{"compound": "Ti2InC", "space_group": "P6_3/mmc, No. 194", "system": "+0.75% equibiaxial strain in (11-20)", "method": "PET-OMAD-S (machine-learned potential)", "average volume per atom [A^3/atom]": 14.8}
{"compound": "Si3Ge5", "space_group": "P-43m, No. 215", "system": "+0.5% equibiaxial strain in (001)", "method": "CHGNet 0.3.0 (machine-learned potential)", "average volume per atom [A^3/atom]": 22.6}
{"compound": "beta-Li3VO4", "method": "DFT (LDA)", "average volume per atom [A^3/atom]": 10.1, "measured": "volume 10.65 Å³/atom (diffraction)"}
{"compound": "FeSe", "space_group": "P4/nmm, No. 129", "method": "r2SCAN+rVV10", "remark": "doubtful", "average volume per atom [A^3/atom]": 18.2, "measured": "volume 19.66 Å³/atom (295 K, diffraction)"}
{"compound": "RuAl2", "space_group": "I4/mmm, No. 139", "system": "-1% [100] uniaxial strain", "method": "DFT-PBE", "average volume per atom [A^3/atom]": 13.9}
{"compound": "Ni2GeSi", "space_group": "Pmn2_1, No. 31", "method": "SevenNet-l3i5 (machine-learned potential)", "average volume per atom [A^3/atom]": 12.9}
{"compound": "TiSiO4", "space_group": "P-6m2, No. 187", "system": "-0.5% [11-20] uniaxial strain", "method": "rigid-ion Morse (force field)", "average volume per atom [A^3/atom]": 20.0}
{"compound": "ZnSiO3", "space_group": "Ibam, No. 72", "method": "DFT (r2SCAN)", "average volume per atom [A^3/atom]": 13.9, "measured": "ZnSiO3 (C2/c): volume 11.05 Å³/atom (diffraction)"}
{"compound": "Ti2SnO6", "space_group": "C222, No. 21", "method": "MACE-MPA-0 (machine-learned potential)", "average volume per atom [A^3/atom]": 21.4}
{"compound": "Sn2PO4Cl", "space_group": "Ama2, No. 40", "method": "PET-OMAD-S (machine-learned potential)", "average volume per atom [A^3/atom]": 17.3, "measured": "volume 17.37 Å³/atom (diffraction)"}
{"compound": "MnCoNi2", "space_group": "Pmm2, No. 25", "system": "-4.5% equibiaxial strain in (001)", "method": "PET-OMat-S (machine-learned potential)", "average volume per atom [A^3/atom]": 10.7}
{"compound": "SrCaHf2O6", "space_group": "I-42m, No. 121", "method": "DFT (LDA)", "average volume per atom [A^3/atom]": 12.7}
{"compound": "CdSiS2", "space_group": "P-6m2, No. 187", "method": "DFT (LDA)", "average volume per atom [A^3/atom]": 20.8}
{"compound": "YScInN3", "space_group": "I4mm, No. 107", "system": "-2% equibiaxial strain in (100)", "method": "DFT-PBEsol", "average volume per atom [A^3/atom]": 12.5}
{"compound": "layered LiNbO2", "system": "-1.2% [0001] uniaxial strain", "method": "DFT-PBE", "average volume per atom [A^3/atom]": 9.8, "measured": "unstrained LiNbO2 (P63/mmc): volume 9.66 Å³/atom (diffraction)"}
{"compound": "MgNiMn3O8", "space_group": "R-3m, No. 166", "method": "PBE+U", "average volume per atom [A^3/atom]": 11.2}
{"compound": "LaZrFe4Si4", "space_group": "C2/m, No. 12", "method": "DFT-PBE", "average volume per atom [A^3/atom]": 14.9}
{"compound": "Nb4CrGe3", "space_group": "I4/mcm", "method": "DFT-PBE", "average volume per atom [A^3/atom]": 16.2}
{"compound": "SnGeSi2O8", "space_group": "Imm2, No. 44", "method": "DFT-PBEsol", "average volume per atom [A^3/atom]": 9.3}
{"compound": "Rb2Ni3S4", "space_group": "Fmmm, No. 69", "system": "-2.25% [010] uniaxial strain", "method": "DFT-PBEsol", "average volume per atom [A^3/atom]": 21.5}
{"compound": "AlIn3As4", "space_group": "P-43m", "method": "DFT-PBE", "average volume per atom [A^3/atom]": 27.8}
{"compound": "SnTe2", "space_group": "Fd-3m, No. 227", "method": "PET-OMAD-S (machine-learned potential)", "average volume per atom [A^3/atom]": 30.0}
{"compound": "SrNb3O6", "space_group": "R3m, No. 160", "method": "MACE-MPA-0 (machine-learned potential)", "average volume per atom [A^3/atom]": 12.8}
{"compound": "PbTi2SnO6", "space_group": "P4/mmm, No. 123", "method": "DFT-PBE", "average volume per atom [A^3/atom]": 12.4}